Computed values

gallium phosphide (GaP), (110) slab, 9.7 Å thick / PBE0@PBE / E$_{vac}$ − E$_{CBM}$: 3.78 eV [experimental value: electron affinity 3.74 eV ((110) face, photoemission ionisation energy less the band gap)]
orthorhombic ordered PdGe$_{0.5}$Si$_{0.5}$(100) surface (Pmn2$_{1}$), 3.4 Å thick / PBEsol / electron work function: 4.96 eV